Computed values

Q: What does r2SCAN+rVV10 give for Ag₂S₄W (space group I-42m)?
A: The total magnetic moment per atom is 0.00 μB/atom.

Q: What does r²SCAN give for spinel CdSe₄Y₂?
A: The total magnetic moment per atom is 0.00 μB/atom.

Task: estimate the r²SCAN result for Ga₃Pd₂Y (space group P6/mmm).
Answer: total magnetic moment per atom 0.00 μB/atom

Task: estimate the r2SCAN+rVV10 result for BiCuYb (space group P6₃mc).
Answer: total magnetic moment per atom 0.00 μB/atom

Task: estimate the r2SCAN+rVV10 result for Se₃SnTh (space group Pnma).
Answer: total magnetic moment per atom 0.00 μB/atom

Q: What does rev-vdW-DF2 give for Br₂PY₂ (space group R-3m)?
A: The total magnetic moment per atom is 0.00 μB/atom.

Q: What does r²SCAN give for C₂NiU₂ (space group I4/mmm)?
A: The total magnetic moment per atom is 0.00 μB/atom.

Task: estimate the r²SCAN result for Ba₂FO₃Y (space group P4/nmm).
Answer: total magnetic moment per atom 0.00 μB/atom

Q: What does r2SCAN+U give for BaFeO₃ (space group P-3m1)?
A: The total magnetic moment per atom is 0.00 μB/atom.
In the lab, BaFeO3 (cubic perovskite, Pm-3m) shows a saturation moment per atom of 0.7 μB (powder, in a saturating field, magnetisation).

Task: estimate the r²SCAN result for hexagonal Gd₂O₂S.
Answer: total magnetic moment per atom 0.00 μB/atom

Q: What does r²SCAN give for HNb₂Se₄ (space group Pmma)?
A: The total magnetic moment per atom is 0.12 μB/atom.

Q: What does r²SCAN give for AlInO₃ (space group C2/m)?
A: The total magnetic moment per atom is 0.00 μB/atom.

Task: estimate the r²SCAN result for AlF₅Zn (space group Cmcm).
Answer: total magnetic moment per atom 0.00 μB/atom

Task: estimate the r2SCAN+rVV10 result for AlKPd₂Tl (space group I4/mmm).
Answer: total magnetic moment per atom 0.00 μB/atom

Q: What does r²SCAN give for Na₈O₁₀P₂ (space group C2/m)?
A: The total magnetic moment per atom is 0.00 μB/atom.

Task: estimate the r2SCAN+rVV10 result for In₃K₂Pd₄ (space group P-3m1).
Answer: total magnetic moment per atom 0.00 μB/atom